Calculated properties

ruthenium palladium nickel germanide (RuPdNi₂Ge₄) (space group Pm) by PBE -> average volume per atom 14.8 Å³ per atom
Pb2GeSe3 (space group P-3m1), P-3m1 order with 17% unlike pairs by PBEsol -> average volume per atom 25.9 Å³ per atom
wurtzite CdTe (space group P63mc), +1.6% biaxial strain in the (0001) plane by PBEsol -> average volume per atom 34.5 Å³ per atom [experimental value: unstrained CdTe (F-43m): volume = 34.01 Å³/atom (diffraction)]
CoPdOTe (space group R3m) by PBEsol -> average volume per atom 15.6 Å³ per atom
KLiTa2O6 (space group Pmm2) by PBEsol -> average volume per atom 12.5 Å³ per atom
tin lead germanide (Sn₄PbGe₃) (space group Pm) by MACE-MPA-0 (machine-learned potential) -> average volume per atom 31.3 Å³ per atom
EuPd2Ag3 (space group P6322) by PBE+U -> average volume per atom 19.4 Å³ per atom
MoSi2-type Hf2Cu (space group I4/mmm) by PBEsol -> average volume per atom 18.0 Å³ per atom [experimental value: volume = 18.64 Å³/atom (diffraction)]